compound & space group & measured & method & result \\
\hline
HfWZr4Ti2N8 & I4/mmm, tetragonal & - & PET-OMat-S (machine-learned potential) & Voigt–Reuss–Hill shear modulus 132.1 GPa; Young's modulus (Voigt–Reuss–Hill average) 338.9 GPa; highest phonon frequency at q = 0 for the cell used in the calculation 575.9 1/cm; energy of mixing ΔE_mix (reference states: HfZr2TiN4 and WZr2TiN4, both in space group P4/mmm) -21.33 meV per atom; Poisson's ratio (Voigt–Reuss–Hill average) 0.283; longitudinal wave speed cL in a polycrystal 7.117 km s⁻¹ \\
galena (PbS) & - & shear modulus = 34.3 GPa (treated as isotropic solid), Young's modulus = 84 GPa (cubic, polycrystal, 293 K, isotropic average from single-crystal data), C11 = 127 GPa (rock salt, 300 K), C12 = 29.8 GPa (cubic), C44 = 24.8 GPa (cubic), Poisson's ratio = 0.28 (rock salt, ultrasonic sound velocity) & PBEsol & Voigt–Reuss–Hill shear modulus 32.08 GPa; Young's modulus (Voigt–Reuss–Hill average) 81.56 GPa; elastic stiffness constant C11 144.6 GPa; elastic stiffness constant C12 16.78 GPa; elastic stiffness constant C44 19.44 GPa; Poisson's ratio (Voigt–Reuss–Hill average) 0.271 \\
Ta4Nb3MoC6 & Pm, monoclinic & - & PET-OMat-S (machine-learned potential) & Voigt–Reuss–Hill shear modulus 118.7 GPa; Young's modulus (Voigt–Reuss–Hill average) 309.6 GPa; highest phonon frequency at q = 0 for the cell used in the calculation 680.3 1/cm; energy of mixing ΔE_mix (reference states: Ta2Nb2C3 and Ta2Mo2C3, both in space group R3m) -32.39 meV per atom \\
ordered Ge1.5Sn0.5SiN4 & C2, monoclinic & - & PBEsol & Voigt–Reuss–Hill shear modulus 96.19 GPa; Young's modulus (Voigt–Reuss–Hill average) 248.1 GPa; highest phonon frequency at q = 0 for the cell used in the calculation 916.3 1/cm; energy of mixing ΔE_mix (reference states: Ge3Si3N8 and Ge3Sn3N8, both in space group C2) 16.82 meV per atom \\
fcc Ca & Fm-3m & shear modulus = 7.9 GPa, Young's modulus = 19.6 GPa (fcc, 300 K, annealed), C11 = 27.8 GPa (inelastic neutron scattering), C12 = 16 GPa (single crystal), C44 = 16.3 GPa (fcc, single crystal, 295 K), Poisson's ratio = 0.31 (polycrystal, 295 K) & SevenNet-l3i5 (machine-learned potential) & Voigt–Reuss–Hill shear modulus 7.19 GPa; Young's modulus (Voigt–Reuss–Hill average) 18.64 GPa; elastic stiffness constant C11 20.44 GPa; elastic stiffness constant C12 12.68 GPa; elastic stiffness constant C44 10.85 GPa; Poisson's ratio (Voigt–Reuss–Hill average) 0.296 \\
zinc-blende GaP & F-43m & shear modulus = 56.5 GPa, Young's modulus = 142.9 GPa (zincblende, isotropic polycrystal average), C11 = 140.5 GPa (quoted from Yogurtcu et al. 1981), C12 = 62.53 GPa (single crystal, 300 K), C44 = 71.6 GPa (zincblende) & PBE+D3(BJ) & Voigt–Reuss–Hill shear modulus 50.29 GPa; Young's modulus (Voigt–Reuss–Hill average) 126.3 GPa; elastic stiffness constant C11 132.3 GPa; elastic stiffness constant C12 62.96 GPa; elastic stiffness constant C44 64.53 GPa; highest phonon frequency at q = 0 for the cell used in the calculation 366.7 1/cm \\
ordered Hf0.25Zr0.75SiS & I4mm, tetragonal & - & PET-OMat-S+D3(BJ) (machine-learned potential) & Voigt–Reuss–Hill shear modulus 102.2 GPa; Young's modulus (Voigt–Reuss–Hill average) 243.9 GPa; highest phonon frequency at q = 0 for the cell used in the calculation 400.9 1/cm; energy of mixing ΔE_mix (reference states: ZrSiS and HfSiS, both in space group P4/nmm) 0.400 meV per atom; Poisson's ratio (Voigt–Reuss–Hill average) 0.193; longitudinal wave speed cL in a polycrystal 6.791 km s⁻¹ \\
ordered Mg0.25Zn0.75O & P-43m, cubic & - & PET-MAD-S 1.6 (machine-learned potential) & Voigt–Reuss–Hill shear modulus 42.13 GPa; Young's modulus (Voigt–Reuss–Hill average) 114.9 GPa; energy of mixing ΔE_mix (reference states: ZnO and MgO, both in space group F-43m) -4.195 meV per atom \\
ordered Ga0.5Al0.5Sb & P-4m2, tetragonal & - & LDA & Voigt–Reuss–Hill shear modulus 33.34 GPa; Young's modulus (Voigt–Reuss–Hill average) 83.56 GPa; elastic stiffness constant C11 106.8 GPa; elastic stiffness constant C12 22.29 GPa; elastic stiffness constant C13 40.55 GPa; elastic stiffness constant C33 87.89 GPa \\
ordered Mg0.2Hg0.8S & R3m, rhombohedral & - & PBE & Voigt–Reuss–Hill shear modulus 16.00 GPa; Young's modulus (Voigt–Reuss–Hill average) 43.48 GPa; elastic stiffness constant C11 78.51 GPa; elastic stiffness constant C12 41.01 GPa; elastic stiffness constant C13 34.63 GPa; elastic stiffness constant C33 83.23 GPa \\
La3ScGe3 & P-6m2 & - & r²SCAN & Voigt–Reuss–Hill shear modulus 29.12 GPa; Young's modulus (Voigt–Reuss–Hill average) 74.98 GPa; elastic stiffness constant C11 104.1 GPa; elastic stiffness constant C12 54.94 GPa; elastic stiffness constant C13 40.65 GPa; elastic stiffness constant C33 67.74 GPa \\
ordered Al0.125Ga0.875P0.25As0.75 & Cm, monoclinic & - & GFN1-xTB (tight binding) & Voigt–Reuss–Hill shear modulus 28.53 GPa; Young's modulus (Voigt–Reuss–Hill average) 73.67 GPa; highest phonon frequency at q = 0 for the cell used in the calculation 359.0 1/cm; energy of mixing ΔE_mix (reference states: Ga4PAs3 and Al4PAs3, both in space group Amm2) -13.59 meV per atom \\
TiTaO4 & Pmn21, orthorhombic & - & SevenNet-l3i5 (machine-learned potential) & Voigt–Reuss–Hill shear modulus 77.09 GPa; Young's modulus (Voigt–Reuss–Hill average) 199.7 GPa; highest phonon frequency at q = 0 for the cell used in the calculation 616.9 1/cm \\
BaSc2HfO6 & Pmc21, orthorhombic & - & MACE-MPA-0 (machine-learned potential) & Voigt–Reuss–Hill shear modulus 60.85 GPa; Young's modulus (Voigt–Reuss–Hill average) 160.3 GPa; Poisson's ratio (Voigt–Reuss–Hill average) 0.318; longitudinal wave speed cL in a polycrystal 5.958 km s⁻¹; polycrystalline transverse sound velocity 3.081 km s⁻¹; Debye temperature from elastic constants 436.8 K \\
Sc4ZrTi2O12 & R-3, rhombohedral & - & SevenNet-0+D3(BJ) (machine-learned potential) & Voigt–Reuss–Hill shear modulus 83.65 GPa; Young's modulus (Voigt–Reuss–Hill average) 216.8 GPa; elastic stiffness constant C11 328.7 GPa; elastic stiffness constant C12 160.4 GPa; elastic stiffness constant C13 130.0 GPa; elastic stiffness constant C33 185.7 GPa \\
ordered LiTa0.5Nb0.5O3 & R-3, rhombohedral & - & MACE-MPA-0 (machine-learned potential) & Voigt–Reuss–Hill shear modulus 95.41 GPa; Young's modulus (Voigt–Reuss–Hill average) 233.7 GPa; elastic stiffness constant C11 266.2 GPa; elastic stiffness constant C12 56.10 GPa; elastic stiffness constant C13 94.56 GPa; elastic stiffness constant C33 250.2 GPa \\
SnZnSe2 & R3m, rhombohedral & - & MACE-MPA-0+D3(BJ) (machine-learned potential) & Voigt–Reuss–Hill shear modulus 11.89 GPa; Young's modulus (Voigt–Reuss–Hill average) 31.42 GPa; elastic stiffness constant C11 66.59 GPa; elastic stiffness constant C12 29.66 GPa; elastic stiffness constant C13 10.37 GPa; elastic stiffness constant C33 42.87 GPa \\
ordered Sr0.5Ca0.5F2 & P4/mmm, tetragonal & - & PBE & Voigt–Reuss–Hill shear modulus 33.30 GPa; Young's modulus (Voigt–Reuss–Hill average) 86.32 GPa; elastic stiffness constant C11 113.2 GPa; elastic stiffness constant C12 56.04 GPa; elastic stiffness constant C13 40.08 GPa; elastic stiffness constant C33 135.8 GPa \\
ordered GeS0.5Se0.25Te0.25 & Cm, monoclinic & - & PBEsol & Voigt–Reuss–Hill shear modulus 17.47 GPa; Young's modulus (Voigt–Reuss–Hill average) 46.58 GPa; Poisson's ratio (Voigt–Reuss–Hill average) 0.333; longitudinal wave speed cL in a polycrystal 3.612 km s⁻¹; polycrystalline transverse sound velocity 1.806 km s⁻¹ \\
HfTa2Nb2C5 & Imm2 & - & PBEsol & Voigt–Reuss–Hill shear modulus 223.3 GPa; Young's modulus (Voigt–Reuss–Hill average) 541.7 GPa; Poisson's ratio (Voigt–Reuss–Hill average) 0.213; longitudinal wave speed cL in a polycrystal 7.247 km s⁻¹; polycrystalline transverse sound velocity 4.376 km s⁻¹; Debye temperature from elastic constants 643.8 K \\
AuZnP3 & C2/m, monoclinic & - & PET-OMAD-S (machine-learned potential) & Voigt–Reuss–Hill shear modulus 27.80 GPa; Young's modulus (Voigt–Reuss–Hill average) 74.23 GPa \\
ordered In0.5Ga0.5N & P3m1, trigonal & - & PET-OMat-S (machine-learned potential) & Voigt–Reuss–Hill shear modulus 77.00 GPa; Young's modulus (Voigt–Reuss–Hill average) 194.5 GPa; elastic stiffness constant C11 241.6 GPa; elastic stiffness constant C12 86.82 GPa; elastic stiffness constant C13 72.45 GPa; elastic stiffness constant C33 285.6 GPa \\
ordered In1.5Ga0.5NAs & Cmm2, orthorhombic & - & MACE-MPA-0 (machine-learned potential) & Voigt–Reuss–Hill shear modulus 23.15 GPa; Young's modulus (Voigt–Reuss–Hill average) 63.13 GPa \\
PtNiCu2 & C2/m, monoclinic & - & PET-OMat-S (machine-learned potential) & Voigt–Reuss–Hill shear modulus 67.97 GPa; Young's modulus (Voigt–Reuss–Hill average) 181.4 GPa; Poisson's ratio (Voigt–Reuss–Hill average) 0.334; longitudinal wave speed cL in a polycrystal 4.661 km s⁻¹; polycrystalline transverse sound velocity 2.325 km s⁻¹; Debye temperature from elastic constants 334.0 K \\